Calculated properties

Q: What does optB88-vdW give for wurtzite CdTe(11-20) (9.2 Å film)?
A: The theoretical smallest valence-to-conduction band gap at the same k-point is 1.580 eV.
In the lab, CdTe (P63mc) shows a band gap of 1.47 eV (film, UV-Vis absorption).

Q: What does PBEsol give for Ge7Si3 (Imm2)?
A: The ΔEf is 0.01 eV/atom.

Q: What does r²SCAN give for a sheet of MoSTe (R3m) (1 layer) (remark: doubtful)?
A: The E_vac − E_VBM is 4.53 eV.

Q: What does r²SCAN give for ordered LaMg0.75Zn0.25 (Im-3m)?
A: The incompressibility is 37 GPa.

Task: estimate the PBEsol result for As1 Ga4 N1 P2 (Ima2).
Answer: Ga4P3As–Ga4N3As mixing energy (Amm2 endmembers as reference) 69.02 meV/atom

Task: estimate the LDA result for Al2 As2 In1 Sb1(100) (Imm2) (8.4 Å film).
Answer: surface energy 0.70 J m⁻²

Task: estimate the r²SCAN result for a neutral O interstitial in HfTiO4 (Pmc21) (24-atom cell).
Answer: maximum host-atom displacement Δr_max 0.774 Å

Q: What does PBE give for ordered Mg0.5Zn0.5O(100) (Pmn2_1) (9.9 Å film)?
A: The E_vac − E_VBM is 5.75 eV.

Task: estimate the r²SCAN result for a sheet of Pt3Se4Te2 (P3m1) (2 layers).
Answer: density of states within about 0.2 eV of the Fermi energy 0.257 states/eV per atom

Q: What does RPBE give for Cd3 Hg3 S3 Se1 Te2 (P31m)?
A: The incompressibility is 40 GPa.

Q: What does HSE06+D3(BJ) give for Sb_{Se} in ordered MgTe0.25Se0.75 (P-43m) (1 in 12)?
A: The theoretical widest DOS gap near the Fermi level EF is 1.206 eV, the theoretical ε(lowest unoccupied) − ε(highest occupied) is 0.633 eV, the M_tot per cell is 1 Bohr magnetons and the max. atomic spin moment ms is 0.305 Bohr magnetons.

Q: What does PBEsol give for a (0001) slab of barium gallium nitride (Ba3GaN3) (P6_3/m) (14.2 Å film)?
A: The surface energy is 0.42 J m⁻².

Task: estimate the r²SCAN result for a (100) slab of Ta-Nb compound Ta5Nb (P2/m) (5.7 Å film).
Answer: work function φ 3.62 eV

Task: estimate the r2SCAN+D3(BJ) result for a 2D slab of 1T-SnS2 (3 layers).
Answer: electron affinity (EA) 5.19 eV
When SnS2 (P-3m1) is measured, the electron affinity is 4.16 eV (single crystal, 300 K, slight surface contamination, possible band bending, XPS and IPES).

Task: estimate the PBE+D3(BJ) result for hafnium molybdenum sulfide (HfMoS4) (Pm).
Answer: density of states within about 0.2 eV of the Fermi energy 0.536 states/eV per atom

Task: estimate the PBEsol result for the (11-20) surface of PbSiGe2 (P3m1) (8.3 Å film).
Answer: electron affinity (EA) 4.43 eV

Task: estimate the PW91 result for L12 LaSn3(111) (13.7 Å film).
Answer: theoretical Eg 0.00 eV
Measurements on bulk LaSn3 (Pm-3m) find a band gap of 0 eV (a metal, no gap).

Q: What does r2SCAN+D4 give for a (11-20) slab of magnesium sulfide (MgS2) (R-3m) (4.0 Å film) (remark: doubtful: it includes the strain energy of another functional's geometry)?
A: The surface energy is 0.62 J m⁻².

Q: What does revPBE give for a 2D slab of 3R-MoS2 (R3m) (4 layers) (remark: doubtful)?
A: The E_vac − E_VBM is 5.29 eV.
In experiments on MoS2 (2H monolayer, P63/mmc), the ionisation energy is 6.02 eV (monolayer, UPS).

Task: estimate the PBEsol result for Pt_{Co}^{×} (next to 2 Co, 2 Pd and 6 Si) in cobalt platinum palladium silicide (Co2PtPdSi4) (Pm) (32-atom cell).
Answer: average outward displacement of the defect's nearest neighbors 0.072 Å and maximum host-atom displacement Δr_max 0.145 Å

Task: estimate the r2SCAN+rVV10 result for a 2D slab of CdCl2-type CoCl2 (2 layers).
Answer: net spin moment 1.00 μ_B/atom

Q: What does r²SCAN give for ruthenium iridium oxide (Ru3IrO8) (P2/m)?
A: The density of states within about 0.4 eV of the Fermi energy is 0.487 states/eV per atom.

Task: estimate the PBEsol result for ordered Sc0.75Al0.25N(100) (I4/mmm) (4.4 Å film).
Answer: E_vac − E_VBM 3.51 eV

Task: estimate the rVV10 result for Bi2 Ge1 Te4 (R3m) (under -1.5% of biaxial strain in the (0001) plane (on the ordered crystal's own axes)).
Answer: unit cell dimension a 4.357 Å and length of lattice vector c 42.98 Å

Q: What does PBE give for lithium gallium sulfide (LiGaS2) (R3m)?
A: The volume is 18.4 Å³/atom.
In the lab, LiGaS2 (Pna21) shows a volume of 19.90 Å³/atom (diffraction).

Task: estimate the BLYP result for Br_{Se} in Bi2 O2 Se1 (I4/mmm) (1 in 5).
Answer: theoretical widest DOS gap near the Fermi level EF 0.565 eV and theoretical ε(lowest unoccupied) − ε(highest occupied) 0.000 eV

Task: estimate the PBE result for Cd2SSe (R-3m).
Answer: unit cell dimension a 3.973 Å, length of lattice vector c 19.50 Å, density 6.275 g/cm3, mean nearest-neighbor separation 2.794 Å and shortest nearest-neighbor distance 2.776 Å

Task: estimate the r²SCAN result for a 2D slab of Br3 Cl1 Fe1 Mg1.
Answer: max. atomic spin moment ms 3.581 Bohr magnetons

Q: What does PBEsol give for the (100) surface of V3B4 (Immm) (5.9 Å film)?
A: The mean nearest-neighbor separation is 1.930 Å, the height difference between the highest and lowest nuclei in the film is 4.526 Å and the shortest nearest-neighbor distance is 1.715 Å.

Q: What does RPBE give for a (110) slab of lead tin telluride (PbSn4Te5) (I4/mmm) (6.4 Å film)?
A: The surface energy is 0.05 J m⁻².

Task: estimate the MACE-MPA-0+D3(BJ) (machine-learned potential) result for a 2D slab of S2 Se4 Sn3 (Cm) (2 layers).
Answer: energy of cleavage 0.38 J m⁻²

Task: estimate the r²SCAN result for P_{N} (site 3 of 3) in C1 N5 Zr6 (P2/m) (1 in 10).
Answer: unit cell dimension a 5.736 Å, unit cell dimension b 3.309 Å, length of lattice vector c 8.072 Å, ⟨dNN⟩ (dopant site, 6-fold coordination) 2.466 Å and ΔV/V (per-atom volumes) 4.250 %